Task: estimate the PBEsol result for BaGeO3 (R-3) (+1% biaxial strain in the (11-20) plane).
Answer: volume 14.2 Å³/atom

Task: estimate the HISS result for rock-salt CdO (+1.2% biaxial strain in the (001) plane).
Answer: volume 13.0 Å³/atom
When unstrained CdO (Fm-3m) is measured, the volume is 12.94 Å³/atom (diffraction).

Q: What does r2SCAN give for rock-salt CaO (Fm-3m) (-0.8% biaxial strain in the (111) plane)?
A: The volume is 13.6 Å³/atom.
Experimentally, unstrained CaO (Fm-3m) has a volume of 13.91 Å³/atom (diffraction).

Q: What does r2SCAN give for Rb2SCl6 (Fm-3m) (-0.5% uniaxial strain along [111])?
A: The volume is 27.3 Å³/atom.

Task: estimate the PBEsol result for In3NAs2 (P3m1) (-1% biaxial strain in the (10-10) plane).
Answer: volume 23.4 Å³/atom

Q: What does LDA give for Al4Ge (I4/m)?
A: The volume is 16.3 Å³/atom.

Q: What does LDA give for Mg2SeBr2 (P-3m1)?
A: The volume is 23.1 Å³/atom.

Q: What does r2SCAN+rVV10 give for GeSi7 (P-4m2) (-3% uniaxial strain along [001])?
A: The volume is 20.0 Å³/atom.